First-principles data

When CuAg3Br8 (R-3m) (at a pressure of 2 GPa) is calculated with r²SCAN, the R(589 nm) is 33.52 %, the refractive index at 589 nm is 1.110, the k at 589 nm is 1.492, the refractive index at 193 nm is 2.193 and the k at 193 nm is 0.652. When double perovskite YBa2SbO6 (+4.5% shear deformation between [110] and [001]) is calculated with GGA-PBEsol, the computed smallest valence-to-conduction band gap at the same k-point is 3.946 eV. We ran revM06 on C6H9FO4 (P212121) (at a pressure of 2 GPa) and found that its computed energy band gap is 8.0 eV. When In2Sc2La2O (I4/mmm) is calculated with SG4 (remark: doubtful: the average over energy may be far from the value at the Fermi level itself, and can even change the other way), the mean density of states in a window of roughly ±0.2 eV centred on EF is 0.656 states/eV per atom. When Ag4Ca3Sr (P3m1) is calculated with PET-OMat-S (machine-learned potential), the formation energy per atom is -0.2 eV per atom. We ran PET-OMAD-S+D3(BJ) (machine-learned potential) on C5H7N11O6 (P-1) (at 2 GPa) and found that its volume is 9 Å3/atom. Experiment gives C5H7N11O6 (P-1) at ambient pressure a volume of 9.97 Å³/atom (150 K, diffraction). When Ga3PtLa (I4mm) is calculated with GGA-PBEsol, the mean density of states in a window of roughly ±0.2 eV centred on EF is 0.459 states/eV per atom. When C5FeS5 (C2/c) (at a pressure of 2 GPa) is calculated with LDA, the direction-averaged hole mass mh (harmonic mean) is 1.694 m_0. When MnCsOSe (P4/nmm) is calculated with LDA (remark: not the ground state), the mean density of states in a window of roughly ±0.2 eV centred on EF is 0.841 states/eV per atom, the electron spin polarization in an energy window around EF is 98.16 % and the maximum spin magnetic moment on a single atom is 3.648 μ_B. When Al2Pb2O5 (Immm) is calculated with HSE06, the computed smallest valence-to-conduction band gap at the same k-point is 3.306 eV. We ran TASK on orthorhombic Bi2Se3 ((001)-plane biaxial strain: +1.5%) and found that its computed energy band gap is 1.7 eV. When unstrained Bi2Se3 (tetradymite, R-3m) is measured, the band gap is 0.27 eV (298 K). We ran GGA-PBEsol on Al5Ni3Pt2 (C2/m) (under biaxial strain of +3% in the (001) plane, other dimensions fixed) and found that its mean density of states in a window of roughly ±0.2 eV centred on EF is 0.406 states/eV per atom, its strain energy per atom is 28.20 meV/atom and its mean in-plane stress (negative in compression) is 10.86 GPa. When Co2MnMg (R-3m) (keeping the MgMnRh2 lattice) is calculated with PBEsol+DMFT, the max. long-lived d moment (PM state) is 3.459 μ_B and the highest instantaneous on-site magnetic moment of the d electrons is 3.630 μ_B. We ran AM05 on ZrTaW2C4 (C2/m) and found that its computed energy band gap is 0.0 eV. When Sn4ReCr3W4 (Amm2) is calculated with HSE06, the formation energy per atom is 0.4 eV per atom. We ran vdW-DF-C09 on YIr2Si2 (P4/nmm) (+2.4% uniaxial strain along [001], other dimensions held) and found that its mean density of states in a window of roughly ±0.2 eV centred on EF is 0.540 states/eV per atom.